Calculated properties

r2SCAN+rVV10 run on bismuth selenide (space group #227) finished: total magnetic moment per atom = 0.00 μB/atom
r²SCAN run on Y2Fe3RhGe4 (space group #72) finished: density ρ = 7.25 g/cm³, energy above the lowest-energy combination of other phases = 46 meV/atom, E_coh per atom = 4.87 eV per atom, DOS at EF = 0.55 per eV per atom
r²SCAN run on FeGa2Sn (space group P-1) finished: V/N = 20.0 A^3/atom
r2SCAN+rVV10 run on MgAl2TeSe3 (space group #10) finished: total magnetic moment per atom = 0.00 μB/atom
PBEsol+DMFT at 600 K with a fixed double counting, paramagnetic run on Ca2Mn2C3 (space group C2/m), double counting: fixed, bands: pbesol, kelvin: 600 finished: DMFT spectral gap in the paramagnetic state = 0.0 eV, DMFT mass enhancement = 1.28, linear specific-heat coefficient γ (DMFT, per f.u.) = 10.8 mJ/(mol K²), DMFT long-time local moment along one axis in the paramagnetic state, maximum over sites = 0.27 μ_B, largest single-axis instantaneous local moment from dynamical mean-field theory = 1.87 μ_B
HSE run on lithium bromide (space group #194) finished: calculated band-gap energy = 6.29 eV; vs experiment: LiBr (NaCl structure, Fm-3m): band gap 7.6 eV
r²SCAN run on indium (space group #141) finished: V/N = 27.1 A^3/atom; vs experiment: In (I4/mmm): volume 26.14 Å³/atom (diffraction)
r²SCAN run on Ti2V3H (space group #119) finished: largest local moment = 1.30 μ_B, saturation magnetic polarisation Js = 0.00 T, spin polarization ratio at the Fermi energy (absolute value) = 0.00 %, energetic preference for ferromagnetism over the lowest-lying alternative ordering = -33 meV per magnetic atom
r²SCAN run on MgB50C2 (space group #111) finished: V/N = 7.3 A^3/atom
HSE run on Cr2ZrGeTe6 (space group Fdd2) finished: calculated direct gap Eg^dir = 0.70 eV
r²SCAN run on LiPN2 (space group #122) finished: total magnetic moment per atom = 0.00 μB/atom
r²SCAN run on Ga2N (space group #4), no spin finished: formation energy from the elements = -0.41 eV per atom
vdW-DF-cx run on GeTe (space group R3m) finished: density ρ = 4.62 g/cm³, energy above the lowest-energy combination of other phases = 187 meV/atom; vs experiment: GeTe (rhombohedral, low-temperature, R3m): density 6.2 g/cm³ (experimental density)
r²SCAN run on Cu3ZrO5 (space group #2) finished: V/N = 10.9 A^3/atom
r²SCAN run on Gd3Ga5O12 (space group P-3m1) finished: V/N = 12.1 A^3/atom; vs experiment: Gd3Ga5O12 (Ia-3d): volume 11.87 Å³/atom (diffraction)
HSE run on lithium perrhenate (space group #136) finished: calculated direct gap Eg^dir = 5.94 eV
r²SCAN run on WFe2CoP2 (space group #31) finished: total magnetic moment per atom = 0.80 μB/atom
r²SCAN run on W2Mo2Fe3 (space group #191) finished: density ρ = 12.56 g/cm³, energy above the lowest-energy combination of other phases = 138 meV/atom, E_coh per atom = 5.75 eV per atom, DOS at EF = 0.91 per eV per atom
r2SCAN+U run on NiScRhO5 (space group #9) finished: calculated band-gap energy = 0.11 eV
HSE run on calcite-type FeBO3 (space group R-3c) finished: average altermagnetic spin splitting (HSE06) = 0.065 eV
r²SCAN run on Sr3GaO2 (space group #59) finished: V/N = 21.5 A^3/atom
r²SCAN run on Cd3NiCr8S16 (space group #9), (11-1) facet (remark: may be polar) finished: surface energy γ = 1.00 J m-2
r²SCAN run on SrInRhO4 (space group P-1) finished: density ρ = 6.12 g/cm³, energy above the lowest-energy combination of other phases = 20 meV/atom, E_coh per atom = 4.90 eV per atom
the RPA on formation and cohesion (on r2SCAN's orbitals) run on RhIn2 (space group #225) finished: RPA cohesive energy = 3.87 eV per atom